DFT results

1. In$_{2}$Sn$_{3}$Si$_{2}$ [Cmcm]: r2SCAN meta-GGA V/N 25.0 Å³ per atom
2. La$_{3}$Co$_{4}$Ni$_{11}$ [Cmmm]: r2SCAN meta-GGA V/N 14.2 Å³ per atom
3. antifluorite Rh$_{2}$P: r2SCAN meta-GGA K$_{0}$ 247 GPa
4. ordered ZrW$_{0.25}$Mo$_{0.75}$BN [Pmm2]: r2SCAN meta-GGA shear modulus 192 GPa, modulus of elasticity in tension 473 GPa
5. MoN [Pnma]: a learned potential, on a structure that the potential relaxed and DFT didn't MLIP-relaxed volume (no DFT relaxation) 9.90 Å³ per atom, energy of formation ΔE$_{f}$ from a machine-learned interatomic potential at the geometry optimized with that potential rather than DFT -0.450 eV per atom, ML-potential decomposition energy (negative if stable, structure relaxed by the potential and not by DFT) -21 meV/atom [measured: MoN (P63mc): volume = 10.01 Å³/atom (diffraction); MoN (phase not stated): formation enthalpy = -17 kcal/mol, or -0.369 eV/atom]
6. Se2S [C2]: diffusion Monte Carlo on cohesion (with LDA's fixed nodes, against r²SCAN+rVV10) change in cohesive energy on going from DFT to diffusion QMC -0.25 eV per atom
7. rock-salt ScP [Fm-3m]: the RPA on the bulk modulus (on r²SCAN's orbitals) bulk modulus K calculated within the RPA 105 GPa
8. BiOF [I4$_{1}$md]: r2SCAN meta-GGA decomposition energy ΔE$_{d}$ (compound minus competing phases) 226 meV/atom